crystal  space group  theory  remark  result  experiment
monoclinic K6Yb3P5S20  C2/c  revPBE  -  formation energy -0.95 eV/atom  -
CdCl2-type nickel chloride  -  PBE+U  -  lattice constant a 3.541 Å; lattice constant c 20.341 Å  a = 3.481, c = 17.3 Å (CdCl2 type, 298 K)
rock-salt rubidium bromide  -  r2SCAN0  -  static dielectric constant 4.7  static permittivity = 4.88 (single crystal, 298 K)
chalcopyrite copper aluminum diselenide  -  OFR2  -  volume 21.2 Å³/atom  volume = 21.54 Å³/atom (diffraction)
orthorhombic Ba2SmInTe5  Cmc2_1  rev-vdW-DF2  -  lattice constant a 4.573 Å; lattice constant b 20.262 Å; lattice constant c 14.113 Å  a = 4.535, b = 20.151, c = 14.086 Å (153 K, diffraction, on the paper's own axes)
rock-salt CrN  Fm-3m  r2SCAN0  without LO-TO splitting  highest zone-center phonon 446 cm-1  CrN (Fm-3m): highest zone-centre phonon = 403 cm⁻¹ (film, 300 K, far-infrared ellipsometry)
ε-iron monosilicide  -  PBE+D3  -  spin moment of Fe 0.00 μB  -
monoclinic rhodium silicide  P2_1/c  revTPSS  -  volume 12.9 Å³/atom  volume = 13.04 Å³/atom (diffraction)
green phase Y211  -  HSE06+D3  -  spin moment of Cu 0.71 μB  ordered moment = 0.55 μB (orthorhombic Pnma, for Cu, neutron diffraction)
β-pyrochlore CsOs2O6  -  BEEF-vdW  -  lattice constant a 10.287 Å  a = 10.149 Å (β-pyrochlore)
rock-salt europium selenide  -  r2SCAN0  in its own antiferromagnetic order  magnetic moment 0.00 μB/atom  saturation moment per atom = 3.35 μB (0 K)
trigonal dichromium nitride  P-31m  MS2  -  volume 10.0 Å³/atom  volume = 9.97 Å³/atom (diffraction)
cubic perovskite KMnF3  Pm-3m  optB88-vdW  -  formation energy -2.79 eV/atom  -
cubic spinel zinc gallate  -  r2SCAN+rVV10  -  bulk modulus 202 GPa  bulk modulus = 233 GPa (spinel)
MgB4  Pnma  optB86b-vdW  -  volume 8.9 Å³/atom  volume = 9.04 Å³/atom (diffraction)
monoclinic Nb3Se5Cl7  P2_1/m  HSEsol  -  calculated least direct gap 2.09 eV  band gap = 1.49 eV (monoclinic, 300 K)